Simulation summary

Crystal & Space group & Functional & Result & experiment \\
\hline
MoRh2 & Immm & HSE06 & density of states N(E) averaged over approximately E$_F$ ± 0.2 eV 0.688 states/eV per atom; ⟨v$_F$⟩ 5.581 10⁵ m/s; Hill shear modulus 140.2 GPa; E$_{VRH}$ 364.2 GPa; ν$_{VRH}$ 0.299; polycrystalline longitudinal elastic wave velocity v$_l$ 6.402 km/s & - \\
SnSe (tin selenide) & P2$_1$/m & AFQMC & cohesive energy 3.491 eV/atom & SnSe (Pnma): cohesive energy 619 kJ/mol (heats of formation) \\
rock-salt zinc oxide & Fm$\bar{3}$m & TM & volume 10 Å³/atom & ZnO (P63mc): volume 11.90 Å³/atom (298 K, diffraction) \\
VHf$_4$TaC$_3$ & P3m1 & r²SCAN & magnetization M 0.2 μ_B/atom & - \\